Computed values

We ran DFT (PBE) on a neutral missing Ba atom in NaCl-type barium telluride (supercell size: 32 atoms) (remark: doubtful) and found that its total spin moment per cell is 0.249 Bohr magnetons and its maximum spin magnetic moment on a single atom is 0.016 Bohr magnetons.
When wurtzite cadmium sulfide is calculated with DFT (r2SCAN), the ΔE_f is -0.83 eV per atom. Experiment gives CdS (P63mc) a formation enthalpy of -161.9 kJ/mol, or -0.839 eV/atom (greenockite, 298.15 K).
We ran DFT (PBE) on Ti (titanium) in #191 and found that its N(E) within ~0.2 eV of E_F is 0.980 states/eV per atom.
We ran r²SCAN+D3(BJ) on tetradymite-type Bi2SeTe2 and found that its calculated VBM–CBM gap is 0.52 eV. Measurements on Bi2SeTe2 (R-3m) find a band gap of 0.3 eV (kawazulite, rhombohedral tetradymite-type, single crystal, 295 K, infrared reflectance with Kramers-Kronig analysis).